Compound & Symmetry & System & Method & Remark & Result & measured \\
\hline
Sc3Se2SF3 & R32, no. 155 & - & DFT-PBEsol & - & enthalpy of formation -2.61 eV atom⁻¹ & - \\
Ca2SnGeSe4 & P2/m, no. 10 & biaxially strained by -1.5% in the (001) plane & MACE-MPA-0 (machine-learned potential) & - & frequency of the lowest Γ-point optical mode (negative values denote imaginary frequencies) -40.58 cm-1 & - \\
LiPbAs & P4/nmm, no. 129 & - & mBEEF & doubtful: the gap is so narrow that the bands may be inverted & hole eff. mass (directional harmonic avg.) 0.126 m_e & - \\
GaAl6BN8 & F-43m, no. 216 & under 6 GPa pressure & DFT-r2SCAN & - & frequency of the lowest Γ-point optical mode (negative values denote imaginary frequencies) 200.3 cm-1; directionally averaged lattice thermal conductivity κL at 300 K 45.69 W m-1 K-1; average lattice thermal conductivity of the isotopically pure crystal at 300 K 47.01 W m-1 K-1 & - \\
TiSiO4 (titanium orthosilicate) & Cmmm, no. 65 & - & RPA@r2SCAN & - & enthalpy of formation -2.99 eV atom⁻¹ & - \\
SrIrZn & P-6m2, no. 187 & - & HSEsol & - & theoretical bandgap 0.00 eV & - \\
GdAsO4 (gadolinium orthoarsenate) & I41/amd, no. 141 & +2.25% shear deformation between [110] and [001] & DFT-r2SCAN & without LO-TO splitting & highest Γ-point phonon frequency 877 cm-1 & unstrained GdAsO4 (I41/amd): highest zone-centre phonon 887 cm⁻¹ (polarised Raman) \\
BeZnSn2Sb3P & P1, no. 1 & - & DFT-PBEsol & - & enthalpy of formation -0.02 eV atom⁻¹ & - \\
In2NBi & P4/nmm, no. 129 & - & DFT-PBEsol & - & mean density of states in a window of roughly ±0.2 eV centred on EF 0.419 states/eV per atom & - \\
Ta2O5 (tantalum(V) oxide) & C2/m, no. 12 & - & DFT-r2SCAN & - & frequency of the lowest Γ-point optical mode (negative values denote imaginary frequencies) 93.95 cm-1; n_avg (long-wavelength limit, mean over directions) 1.881 & Ta2O5 (phase not stated): refractive index 2.24 (single crystal, at 514.5 nm) \\
TiNb2Ga & P4/mmm & - & AM05 & doubtful: it includes the strain energy of another functional's geometry & enthalpy of formation -0.27 eV atom⁻¹ & - \\
KAuO2 (potassium aurate(III)) & Cmcm, no. 63 & +1.5% biaxial strain parallel to (001), zero out-of-plane strain & DFT-PBEsol & without LO-TO splitting & highest Γ-point phonon frequency 597 cm-1 & - \\